Calculated properties

* Sr2TiSnO6 (P4/mmm): TPSS (remark: doubtful: it includes the strain energy of another functional's geometry) ΔH_f -2.73 eV per atom
* RuCo4Si10 (C2/m, monoclinic), -0.75% [010] uniaxial strain: GGA-PBE unit-cell edge length a 12.27 Å, cell parameter along the b axis 3.781 Å, cell parameter along the c axis 9.240 Å, mass density 5.192 g/cc, mean distance to the closest neighbouring atom 2.307 Å, shortest center-to-vertex distance in the Co coordination polyhedron 2.278 Å
* WMo3Se8 (P-6m2): WC calculated min. direct gap 1.314 eV
* Ge2SiN4 (Cc, monoclinic), +2.25% [010]/[001] shear strain: optB88-vdW calculated min. direct gap 2.808 eV
* CoPt2Ni (Cm, monoclinic), -1% [100] uniaxial strain: GGA-PBEsol unit-cell edge length a 8.704 Å, cell parameter along the b axis 2.672 Å, cell parameter along the c axis 4.523 Å, mass density 16.33 g/cc, mean distance to the closest neighbouring atom 2.568 Å, shortest center-to-vertex distance in the Co coordination polyhedron 2.566 Å
* HfTa5C6 (C2/m, monoclinic), +1.5% [010]/[001] shear strain: rev-vdW-DF2 calculated energy band gap 0.00 eV
* Ge3Hf3N8 (R-3m, rhombohedral): SevenNet-l3i5 (machine-learned potential) ΔH_f -0.75 eV per atom
* Pb2WTeO8 (I-4, tetragonal): SevenNet-0 (machine-learned potential) single-crystal elastic constant C44 17.35 GPa, Poisson's ratio ν_H in the Hill approximation 0.373, speed of sound (longitudinal, polycrystalline) 3.482 km/s, polycrystalline transverse sound velocity 1.568 km/s, Θ_D (elastic) 209.8 K
* ordered In0.5Ga0.5N (P3m1, trigonal): GW (G0W0@PBE) calculated energy band gap 0.98 eV; vs expt.: In0.5Ga0.5N (alloy, wurtzite, P63mc): band gap 1.75 eV (film, 295 K, optical absorption)
* ordered CaHf0.5Zr0.5O3 (P4/mmm, tetragonal): MACE-MPA-0 (machine-learned potential) volume 14.1 Å³/atom
* In2SeS (P63mc): PBE+D3(BJ) ΔH_f -0.52 eV per atom
* SiAsCl (Ima2, orthorhombic), under 1 GPa: PBE+D3(BJ) unit-cell edge length a 5.679 Å, cell parameter along the b axis 9.219 Å, cell parameter along the c axis 5.703 Å, mass density 3.080 g/cc, mean distance to the closest neighbouring atom 2.292 Å
* Ce3ZrO8 (P4/mmm, tetragonal): GGA-PBE ΔH_f -3.38 eV per atom
* RuNiGeSi (P21/m, monoclinic): GGA-PBEsol density of electronic states g(E) within roughly 0.2 eV on either side of the Fermi level 0.346 states/eV per atom
* LiBaAs (P-6m2), +2.4% biaxial strain in the (0001) plane, other dimensions held: HSE06 hybrid DFT calculated min. direct gap 1.199 eV
* BiSb3S2Te4 (Cm, monoclinic): PET-MAD-S 1.6+D3(BJ) (machine-learned potential) (remark: without LO-TO splitting) highest Γ-point phonon frequency 231 cm^-1
* SnBiSbS4, isolated sheet: GGA-PBEsol (remark: doubtful) electron affinity 5.28 eV
* trigonal Te, -1% [1-100] uniaxial strain: PBE+D3(BJ) unit-cell edge length a 4.279 Å, cell parameter along the c axis 5.972 Å, mass density 6.668 g/cc, mean distance to the closest neighbouring atom 2.931 Å, shortest center-to-vertex distance in the Te coordination polyhedron 2.931 Å, maximum distance from Te to its first-shell neighbors 2.933 Å; vs expt.: unstrained Te (A8 (Se type), hexagonal, P3121): a = 4.457, c = 5.927 Å (298 K); unstrained Te (hexagonal-rhombohedral, P3121): density 6.25 g/cm³
* SbMnO3 (I4mm, tetragonal): rev-vdW-DF2 volume 12.3 Å³/atom
* NbIr6Ge6 (P6/mmm): GGA-PBEsol volume 15.4 Å³/atom
* Si4SSe7 (C2): r2SCAN meta-GGA mean bond length between the Si site and its 4 nearest neighbours 2.270 Å
* MgSO4 (I-4): GGA-PBE electron effective mass m* 0.61 m₀
* ordered In0.5Ga0.25Al0.25P (Pm, monoclinic): GGA-PBE volume 23.6 Å³/atom
* SnGeSi4 (Imm2, orthorhombic), (001) biaxial strain, ε = -2.25%: HSE06@PBE (remark: doubtful: the step to a band edge, which was taken from another method's bands, may not hold here) calculated min. direct gap 0.998 eV
* ZnCd5Te6 (P31m, trigonal), (0001) in-plane biaxial strain of +2%, no out-of-plane cell relaxation: WC strain energy 8.250 meV/atom, mean in-plane normal stress in the tension-positive convention 1.927 GPa
* Bi5SbTe6 (P3m1, trigonal), (0001) biaxial strain, ε = +0.75%: HSE06@PBE (remark: doubtful: the gap is so narrow that the bands may be crossed or inverted) calculated min. direct gap 0.112 eV
* TiSiO4 (I41md): GGA-PBEsol electron effective mass m* 1.87 m₀
* ZnGeN2 (P21/c, monoclinic): mBJ calculated energy band gap 2.89 eV; vs expt.: ZnGeN2 (Pna21): band gap 3.4 eV (photoluminescence)
* CdZnSi2O6 (R3): GGA-PBEsol calculated energy band gap 2.97 eV
* hexagonal ZnTe (P63mc, hexagonal), (0001) biaxial strain, ε = +3%: bond-order (force field) strain energy 13.72 meV/atom, mean in-plane normal stress in the tension-positive convention 2.483 GPa
* Ge3C (P-3m1, trigonal): AM05 calculated energy band gap 0.00 eV
* ScGaO3 (R3c): HSEsol calculated energy band gap 5.21 eV